Calculations on GaInO₃ [R3c] (+3% (0001) biaxial strain) with optB88-vdW yield a directional harmonic mean hole mass ⟨1/m_h*⟩⁻¹ of 1.770 m0.

Experimentally, Ga2AlN3 (alloy, P63mc) has a band gap of 4.09 eV (film, photoluminescence peak). Calculations on Ga₂AlN₃ [P3m1] (uniaxially strained by +3% along [112̄0], zero transverse strain) with GW (G0W0@PBEsol) yield a theoretical minimum direct band gap of 3.511 eV.